* Al2BP3 [P3m1, no. 156], -1.5% biaxial strain in the (0001) plane, other dimensions held: DD-PBE0 calculated band gap 1.5 eV
* SnNiSb [Pmn2_1, no. 31]: SevenNet-l3i5 (machine-learned potential) (remark: doubtful: it relaxed to a cell whose proportions differ from the given one's by over 8%; without LO-TO splitting) highest zone-center phonon 222 cm⁻¹
* Mo4N3 [Cmmm]: DFT-PBEsol elastic Debye temperature 621.9 K
* Co3Fe2Mn [P4/mmm, no. 123]: DFT-HSE06 elastic constant C13 83.89 GPa, elastic constant C33 253.8 GPa, elastic constant C44 144.6 GPa, largest spin moment on one atom 3.677 μB, Poisson's ratio (Hill average) 0.178, longitudinal speed of sound in a polycrystal 6.097 km/s
* ZnPdRhAl [Imm2, no. 44]: DFT-HSE06 calculated band gap 0.0 eV
* AgTiB [Cmcm, no. 63], -1.2% biaxial strain in the (100) plane: DFT-PBEsol density of states within about 0.2 eV of the Fermi level 0.382 states/eV per atom, mean in-plane stress, positive in tension -3.354 GPa
* Nb2BAs [P63/mmc]: DFT-PBEsol bulk modulus 205 GPa
* CsKMg2Sb2 [P4mm]: vdW-DF2 volume 37 Å³ per atom
* CsSr2NaCl6 [R3, no. 146]: DFT (LDA) (remark: doubtful: it includes the strain energy of another functional's geometry) formation energy -2.4 eV per atom
* 1T-tantalum disulfide: LDA+SOC lowest optical phonon at the zone centre (negative if imaginary) 233.6 cm⁻¹
* MoSrSe4 [I4_1/a, no. 88]: DFT-PBEsol (remark: without LO-TO splitting) highest zone-center phonon 349 cm⁻¹
* Al7AgCa2 [P-4m2, no. 115], on the lattice of La2AgAl7: OFR2 calculated band gap 0.0 eV
* Al3CoMg2 [P6_3/mmc, no. 194]: DFT-HSE06 calculated band gap 0.0 eV
* BAlAs2 [Pmm2, no. 25], +3% biaxial strain in the (001) plane: DFT-HSE06 lowest optical phonon at the zone centre (negative if imaginary) 82.40 cm⁻¹
* Mg2La3In [Cmmm]: DFT-HSE06 density of states within about 0.2 eV of the Fermi level 0.838 states/eV per atom
* SnInCu [P6_3mc, no. 186]: DFT-PBEsol (remark: without LO-TO splitting) highest zone-center phonon 168 cm⁻¹
* Al4Au4Zr3Hf [Imm2, no. 44]: DFT-PBEsol (remark: doubtful: it relaxed to a cell whose proportions differ from the given one's by over 8%) density of states within about 0.4 eV of the Fermi level 0.566 states/eV per atom, shear modulus (Hill average) 44.05 GPa, Young's modulus (Hill average) 117.1 GPa, highest zone-centre vibration of the computed cell 349.1 cm⁻¹, energy of mixing from ZrAuAl and HfAuAl in the P-6m2 structure -1.157 meV/atom, Poisson's ratio (Hill average) 0.329
* AlIn2Ir3 [P4/mmm, no. 123], +3.6% biaxial strain in the (001) plane, other dimensions held: DFT-HSE06 lowest optical phonon at the zone centre (negative if imaginary) 49.74 cm⁻¹
* Al6Ga2Ru [P-62m, no. 189]: DFT-r2SCAN density of states within about 0.2 eV of the Fermi level 0.244 states/eV per atom
* Ag2Zr [I4/mmm, no. 139], on the lattice of YAg2: DFT-r2SCAN (remark: without LO-TO splitting) highest zone-center phonon 148 cm⁻¹
* Mg2AsP3 [C2, no. 5]: OFR2 volume 22 Å³ per atom
* Cu2SrSiS4 [I-42m, no. 121]: DFT-HSE06 elastic constant C13 51.08 GPa, elastic constant C33 51.94 GPa, elastic constant C44 30.19 GPa, Poisson's ratio (Hill average) 0.334, longitudinal speed of sound in a polycrystal 4.795 km/s, transverse speed of sound in a polycrystal 2.393 km/s
* calcium zirconate [R-3, no. 148]: vdW-DF3-opt1 electron effective mass 1.91 electron masses
* VCu2AuSe4 [P-42m, no. 111]: PET-OMAD-S (machine-learned potential) bulk modulus 37 GPa
* CdI2-type silicon disulfide [P-3m1, no. 164], +3% biaxial strain in the (0001) plane, other dimensions held: BEEF-vdW energy relative to the unstrained cell 22.12 meV/atom, mean in-plane stress, positive in tension 5.746 GPa
* NiZnTe [P4/nmm]: DFT-PBEsol volume 17 Å³ per atom
* CuNiLa2Ge2 [P-6m2, no. 187]: PET-OMat-S (machine-learned potential) formation energy -0.7 eV per atom
* ZnMgTe2 [P-4m2, no. 115], -2.4% uniaxial strain along [001]: DFT-r2SCAN energy relative to the unstrained cell 1.971 meV/atom, uniaxial stress, positive in tension -0.786 GPa
* AgKPCl6 [C2, no. 5]: DFT (LDA) (remark: doubtful: it relaxed to a cell whose proportions differ from the given one's by over 8%) formation energy -1.0 eV per atom
* Al4NP2Sb [P-4m2]: DFT (LDA) (remark: doubtful: it includes the strain energy of another functional's geometry) formation energy -0.5 eV per atom
* copper nitride [Pm-3m, no. 221]: PET-OMat-S (machine-learned potential) volume 14 Å³ per atom; vs measured: volume 13.87 Å³/atom (diffraction)
* PtTi2 [I4/mmm, no. 139]: RPA@r2SCAN formation energy -0.7 eV per atom